Calculated properties

compound & symmetry & system & lab value & theory & remark & result \\
\hline
V3Si & P4/mmm & - & - & DFT-HSE06 & - & density of states within about 0.2 eV of the Fermi level 0.540 states/eV per atom; mean Fermi velocity 3.132 10⁵ m/s \\
rhombohedral Al4C3 & - & +2.4% uniaxial strain parallel to [11-20] & - & DFT-PBEsol & - & lowest optical phonon at the zone centre (negative if imaginary) 166.6 cm⁻¹; mean lattice thermal conductivity at 300 K 21.38 W/(m K); lattice thermal conductivity across the c axis at 300 K 21.61 W/(m K); lattice thermal conductivity along the c axis at 300 K 20.94 W/(m K); mean lattice thermal conductivity at 300 K with a single isotope of each element 21.42 W/(m K) \\
HfZrSnS6 & Cm & - & - & CAM-B3LYP & - & calculated band gap 4.4 eV \\
Y3Zn2Si & P4/mmm & - & - & DFT-PBEsol & without LO-TO splitting & highest zone-center phonon frequency 259 cm⁻¹ \\
Sc7InO12 & Pm & - & - & DFT-r2SCAN & - & highest zone-centre vibration of the computed cell 676.2 cm⁻¹ \\
ordered Mg0.5Zn0.5Se & R3m & - & - & GAM & - & mean electron effective mass 0.14 electron masses \\
V9TiRe2 & Cmmm & - & - & PET-OMat-S (machine-learned potential) & - & transverse speed of sound in a polycrystal 2.005 km/s; elastic Debye temperature 282.0 K \\
Ca3PbS4 & P4/mmm & 2 GPa & - & DFT-PBEsol & - & volume 23 Å³ per atom \\
MgTe & R3m & - & MgTe (P63mc): volume 32.42 Å³/atom (diffraction) & DFT-HSE06 & - & volume 34 Å³ per atom \\
ordered AlAs0.8Sb0.2 & I-4 & under uniaxial strain of +1.6% in the [001] direction, other dimensions fixed & - & DFT-r2SCAN & - & energy relative to the unstrained cell 2.087 meV/atom; uniaxial stress, positive in tension 1.737 GPa \\
Ge4Si3C & Pm & - & - & DFT-HSE06 & - & density of states within about 0.2 eV of the Fermi level 0.046 states/eV per atom \\
Rb2TeCl4I2 & I4/mmm & 4.5 GPa & - & DFT-r2SCAN & without LO-TO splitting & highest zone-center phonon frequency 299 cm⁻¹ \\